Calculated properties

When urea (CH4N2O) [P-421m] (at 2 GPa) is calculated with HISS, the calculated band-gap energy is 7.63 eV. In experiments on CH4N2O (P-421m) at ambient pressure, the optical gap is 6.18 eV (optical data).

When rhombohedral Cu1 La1 Li1 Pd1 [R3m, rhombohedral] is calculated with vdW-DF2, the DOS near EF (about ±0.2 eV) is 0.495 states/eV per atom and the average electron speed at the Fermi level is 4.298 10⁵ m/s.